First-principles data

LaAu8Al2 (space group P-1) by DFT (r2SCAN) => average Bader volume of La 20.2 Å3, average Bader volume of Au 21.6 Å3, average Bader volume of Al 6.8 Å3
bismuth indium selenide BiInSe2 (space group C2/m) by r²SCAN+rVV10 => bulk modulus B 40 GPa
Li7N2Cl (space group R-3m) by DFT (r2SCAN) => 2p-projected electron count per N site in the occupied bands 4.9, band center ε_2p − E_VBM of occupied N states -1.09 eV, 3p-projected electron count per Cl site in the occupied bands 5.7, band center ε_3p − E_VBM of occupied Cl states -5.50 eV
La2Ir4Ge3Si (space group P-4m2) by DFT (r2SCAN) => elastic stiffness constant C11 230 GPa, elastic stiffness constant C12 137 GPa, elastic stiffness constant C13 124 GPa, elastic stiffness constant C33 249 GPa, elastic stiffness constant C44 69.7 GPa, elastic stiffness constant C66 46.1 GPa
Mg3Ti9O20 (space group P1) by r²SCAN+U => energy separation between the spin-up and spin-down valence band maxima 0.32 eV, opposite-spin conduction band edge above the CBM 0.04 eV
intermetallic Ca5MgNi4 (space group C2/m) by DFT (r2SCAN) => 3d-projected electron count per Ni site in the occupied bands 9.1, barycentre of the filled part of the Ni 3d band referenced to the Fermi energy -1.63 eV
intermetallic NbRuPtCu (space group Pmmm) by DFT (r2SCAN) => average Bader volume of Nb 12.1 Å3, average Bader volume of Ru 15.9 Å3, average Bader volume of Pt 18.4 Å3, average Bader volume of Cu 11.1 Å3
copper iridium oxide Cu2IrO6 (space group Pnnm) by DFT (r2SCAN) => total DOS at the Fermi energy calculated with SOC 0.53 per eV per atom, cohesive energy including spin-orbit coupling 4.04 eV atom⁻¹
strontium indium oxide SrIn2O4 (space group Fd-3m) by GW (G0W0@r²SCAN) => calculated minimum direct energy gap 3.70 eV, spectral weight of the quasiparticle peak at the VBM 0.76, quasiparticle renormalization factor Z at the CBM 0.84, calculated electronic band gap E_g with SOC included 3.70 eV, calculated lowest direct energy gap with spin–orbit effects 3.71 eV; vs experiment: SrIn2O4 (orthorhombic, Pnma): band gap 3.67 eV (powder, diffuse reflectance); SrIn2O4 (tunnel structure, Pnma): band gap 3.6 eV
C16H10N2OS (space group P-1) by r²SCAN+rVV10 => bulk modulus B 13 GPa
intermetallic Mg14HfBi (space group P-6m2) by DFT (r2SCAN) => wavelength of the dip in R(λ) 580 nm, reflectance at the dip 73 %
C21H21OP (space group R3) by r²SCAN+rVV10 => elastic stiffness constant C15 -1.7 GPa
barium indium germanide Ba2In2Ge (space group C2/m) by DFT (r2SCAN) => nearest-neighbour bond length d(In–Ge) 2.73 angstrom, nearest-neighbour bond length d(Ba–In) 3.44 angstrom, nearest-neighbour bond length d(Ba–Ge) 3.47 angstrom
calcium phosphide Ca5P8 (space group C2/m) by DFT (r2SCAN) => modulus of rigidity 41.6 GPa, modulus of elasticity 100 GPa, Poisson ratio 0.20, volumetric mass density 2.54 g/cm3, bulk modulus (K) 56.3 GPa, universal anisotropy index A^U 0.24
Y2Mo2Ge2C (space group C2/m) by DFT (r2SCAN) => ΔE_f -0.64 eV atom⁻¹
Mg5Rh6Al (space group Immm) by DFT (r2SCAN) => plasma energy 6.26 eV, √⟨v_F²⟩ 7.22 ×10⁵ m/s, product of electrical resistivity ρ and carrier mean free path λ 9.30 ×10⁻¹⁶ Ω m², lowest Drude plasma frequency 6.14 eV, maximum plasma frequency 6.34 eV, ρλ product along the best axis 9.11 ×10⁻¹⁶ Ω m²
copper nickel sulfide CuNiS2 (space group Cmc21) by DFT (r2SCAN) => ΔE_f -0.37 eV atom⁻¹
intermetallic GdNiAl2 (space group Cmcm) by DFT (r2SCAN) => intensity reflection coefficient at 450 nm 50 %, intensity reflection coefficient at 550 nm 54 %, intensity reflection coefficient at 633 nm 54 %, intensity reflection coefficient at 650 nm 54 %
Zn3(HPO4)(SeO3)2·H2O (space group P-1) by DFT (r2SCAN) => elastic stiffness constant C11 86.4 GPa, elastic stiffness constant C12 46.7 GPa, elastic stiffness constant C13 41.7 GPa, elastic stiffness constant C22 99.7 GPa, elastic stiffness constant C23 45.2 GPa, elastic stiffness constant C33 86.0 GPa
strontium nickel copper silicide SrNiCuSi (space group P-3m1) by DFT (r2SCAN) => average net Bader charge per Sr atom 1.35 e, average net Bader charge per Ni atom -0.59 e, average net Bader charge per Cu atom -0.41 e, average net Bader charge per Si atom -0.34 e
intermetallic CaAg5Zn7 (space group Imm2) by DFT (r2SCAN) => imaginary part of the interband dielectric function at 3 eV 5.0, imaginary part of the interband dielectric function at 5 eV 4.4
FrTaTeO6 (space group P312) by DFT (r2SCAN) => electron band mass 0.70 m₀
Na2In2SeS3 (space group C2) by r²SCAN+rVV10 => calculated minimum direct energy gap 2.30 eV; vs experiment: NaInS1.5Se0.5 (alloy, R-3m): band gap 2.89 eV (optical reflectance)
Rb2SrPb2S4 (space group C2/m) by r²SCAN+rVV10 => m_h at 27° to the (001) plane normal 0.82 m₀, m_h* along b 0.92 m₀, m_h* at 8° from [10−1] 6.7 m₀